Calculated properties

Compound & Symmetry & Functional & Volume [Å³/atom] & observed \\
\hline
δ1-MoN & - & PET-OMat-S (machine-learned potential) & 10.2 & MoN (P63mc): volume 10.01 Å³/atom (diffraction) \\
Pt$_{3}$Cs$_{2}$Se$_{4}$ & Fmmm & GGA-PBEsol & 28.5 & - \\